InAl2As3 in Cmc2_1; PET-OMat-S (machine-learned potential); bulk elastic modulus 60 GPa
Pd4GeSi in P-6m2, at 2.5 GPa; PET-OMAD-S (machine-learned potential); V/N 14 Å³/atom
Si11C in Pm, +0.5% biaxial strain in the (001) plane; SCAN; DOS within ~0.4 eV of EF 0.041 states/eV per atom
Cs3CoBr5 in I4/mcm, +2% biaxial strain in the (001) plane; HSE06; magnetic moment 0.3 Bohr magnetons per atom
LiCaZn2 in F-43m; MACE-MPA-0 (machine-learned potential); isotropic aggregate VP 3.508 km s⁻¹; S-wave velocity of the polycrystalline material 1.373 km s⁻¹; θD^el 174.0 K
TaMoAs2Cl2 in Cm, -1.2% uniaxial strain along [001]; PBE+D3(BJ); longest Cl bond length in the first coordination shell 2.495 Å; mean strain normal to the load axis 0.223 %
CsPbClBr2 in P4/mmm; LDA; CBM effective mass 0.17 mₑ
rhombohedral perovskite KNbO3; rSCAN; V/N 13 Å³/atom; vs experimental value: KNbO3 (P4mm): volume = 12.98 Å³/atom (diffraction)
ZrTiN2 in Cm; LDA; DOS within ~0.4 eV of EF 0.365 states/eV per atom; energy difference ΔE with respect to the C2/m ordered configuration 11.38 meV per atom
In3GaP2As2 in Cm, -0.5% uniaxial strain along [010]; r2SCAN; V/N 26 Å³/atom
Li2Cd2NAs in R3m; PET-OMat-S (machine-learned potential); E_f -0.2 eV atom⁻¹
HfTa2Nb2N5 in I4mm, +1.5% biaxial strain in the (001) plane; PBE (remark: doubtful); DOS within ~0.2 eV of EF 0.393 states/eV per atom; total energy per atom referenced to zero strain 11.25 meV per atom